formula; symmetry; system; method; remark; result; observed
GaAl2P2As; Imm2; -; PET-OMat-S (machine-learned potential); -; formation enthalpy -0.51 eV atom⁻¹; -
half-Heusler LuNiSb; F-43m; +3.6% biaxial strain in the (111) plane; DFT (PBEsol); without LO-TO splitting; top zone-centre optical mode 203 cm⁻¹; -
LiPb; Fd-3m; -; DFT (PBEsol); -; "density of states within about 0.2 eV of the Fermi energy 0.423 states/eV per atom; Fermi-surface average of v_F 6.332 10⁵ m/s"; -
W2S3Te; P3m1; -; GW (G0W0@LDA); -; calculated bandgap energy 1.04 eV; -
sinoite (Si2N2O); -; -1.2% uniaxial strain along [010]; DFT (PBE); -; "E_strained − E_unstrained 1.256 meV per atom; σ_uniaxial (tensile > 0) -2.567 GPa"; -
TlIn2P3; P3m1; +4.5% uniaxial strain along [1-100], other dimensions held; DFT (PBEsol); -; "average nearest-neighbor distance 2.580 angstrom; minimum first-shell coordination distance d_min of P 2.564 angstrom; largest P–ligand distance in the first coordination shell 2.642 angstrom"; -
Fe2Co2Pd; I4mm; -; DFT (LDA); -; "volumetric mass density 9.824 g/cm^3; average nearest-neighbor distance 2.412 angstrom; a-axis lattice constant 2.706 angstrom; c lattice constant 15.51 angstrom; mean bond length between the Pd site and its 12 nearest neighbours 2.642 angstrom"; -
RuCuAl12; Amm2; at 2.5 GPa; DFT (PBE); -; volume 15.6 Å³ per atom; -
FePtNi6; Pmm2; +2% biaxial strain in the (010) plane, other dimensions held; DFT (PBEsol); -; "average nearest-neighbor distance 2.493 angstrom; minimum first-shell coordination distance d_min of Ni 2.464 angstrom; largest Ni–ligand distance in the first coordination shell 2.609 angstrom"; -
Sr2PbSnO6; C2/m; -; HSE06@PBE; -; calculated bandgap energy 1.81 eV; -
cubic Heusler Mn3Ga; -; -; DFT (r2SCAN); not the ground state; "density of states within about 0.2 eV of the Fermi energy 0.586 states/eV per atom; Fermi-surface average of v_F 2.496 10⁵ m/s; electron spin polarization in an energy window around E_F 62.07 %; maximum local spin moment 2.929 Bohr magnetons"; Mn3Ga (I4/mmm): ordered moment = 3 μB (powder, for Mn, neutron diffraction)
MnTe; P63/mmc; +1% biaxial strain in the (11-20) plane; DFT (PBE); -; magnetization M 0.00 μB per atom; -
YScBN3; I4mm; -; PET-OMAD-S (machine-learned potential); -; min. optical phonon freq. at Γ (imag. as negative) -417.9 cm⁻¹; -
TlCl; Fm-3m; -; DFT (PBEsol); -; "G_Hill 7.58 GPa; polycrystalline Young's modulus (Hill) 20.55 GPa; elastic stiffness c11 51.51 GPa; elastic stiffness c12 9.75 GPa; elastic stiffness c44 3.23 GPa"; TlCl (Pm-3m): shear modulus = 9.2 GPa, Young's modulus = 25 GPa
HfZrVN3; Imm2; -2% biaxial strain in the (001) plane; DFT (PBEsol); -; "a-axis lattice constant 3.054 angstrom; unit cell dimension b 4.344 angstrom; c lattice constant 9.466 angstrom; volumetric mass density 9.591 g/cm^3; average nearest-neighbor distance 2.152 angstrom; minimum first-shell coordination distance d_min of N 2.136 angstrom"; -
Mg2ZnCdO4; P-4m2; +1% uniaxial strain along [110]; DFT (PBEsol); -; "a-axis lattice constant 3.331 angstrom; c lattice constant 9.279 angstrom; volumetric mass density 4.685 g/cm^3; average nearest-neighbor distance 2.005 angstrom; minimum first-shell coordination distance d_min of O 1.978 angstrom; largest O–ligand distance in the first coordination shell 2.189 angstrom"; -
β′-AgZn; Pm-3m; -; DFT (PBEsol); -; "a-axis lattice constant 3.120 angstrom; volumetric mass density 9.472 g/cm^3; average nearest-neighbor distance 2.702 angstrom"; a = 3.16 Å (β', CsCl type, 298 K)
CaTiO3; Pnma; on the lattice of CaMnO3; mBJ; -; calculated E_g^dir 3.526 eV; unstrained CaTiO3 (orthorhombic perovskite, Pnma): smallest direct gap = 3.5 eV (Gamma-Gamma, approximate)
LuFe5Al7; Imm2; -; DFT (PBE); -; formation enthalpy -0.40 eV atom⁻¹; -
BaSnO2; -; free-standing 2D crystal; DFT (PBEsol); doubtful; IP 4.16 eV; -
GeSb2Se4; -; sheet, +0.75% biaxial strain in its plane; rev-vdW-DF2; -; "average nearest-neighbor distance 2.791 angstrom; z_max − z_min of the atomic positions 10.45 angstrom; minimum first-shell coordination distance d_min of Sb 2.802 angstrom; largest Sb–ligand distance in the first coordination shell 3.004 angstrom"; -
HfS2; P42/nmc; -; DFT (PBE); -; calculated E_g^dir 0.762 eV; -
Pb2CdSeTe2; I4mm; +2% biaxial strain in the (001) plane; DFT (PBE); doubtful; density of states within about 0.2 eV of the Fermi energy 0.055 states/eV per atom; -
PtNi3Ge2Si2; Pm; +1.5% biaxial strain in the (001) plane; DFT (PBE); -; "largest Pt–ligand distance in the first coordination shell 2.971 angstrom; lattice strain Δd/d_0 of the (001) planes -1.451 %"; -
IrPtAl2; P4/mmm; +2% biaxial strain in the (001) plane; revTPSS; -; "density of states within about 0.2 eV of the Fermi energy 0.270 states/eV per atom; Fermi-surface average of v_F 7.602 10⁵ m/s"; -
MgZn2O3; P3m1; P3m1 order with 17% unlike pairs; HSE06@PBE; -; calculated bandgap energy 2.87 eV; MgZn2O3 (alloy, P63mc): band gap = 3.99 eV (film, optical transmission)
ZrWN; P4/nmm; -; DFT (PBEsol); -; c-axis resistivity–mean free path product 14.42 10⁻¹⁶ Ω m²; -
Ba2ScTaO6; P4/mmm; -; DFT (PBE); doubtful: it includes the strain energy of another functional's geometry; formation enthalpy -3.11 eV atom⁻¹; -
TaW3S8; Pmm2; -; r²SCAN+D3(BJ); -; largest S–ligand distance in the first coordination shell 2.449 angstrom; -
double perovskite Cs2CuBiCl6; -; -; DFT (PBEsol); -; "a-axis lattice constant 10.37 angstrom; volumetric mass density 4.480 g/cm^3; average nearest-neighbor distance 2.730 angstrom; minimum first-shell coordination distance d_min of Cl 2.464 angstrom; largest Cl–ligand distance in the first coordination shell 2.718 angstrom"; -
Cs2Cu2Cl3Br3; Cm; -; DFT (PBEsol); -; volume 27.9 Å³ per atom; -
TiSn2HfO8; P-1; -; DFT (PBEsol); -; formation enthalpy -2.54 eV atom⁻¹; -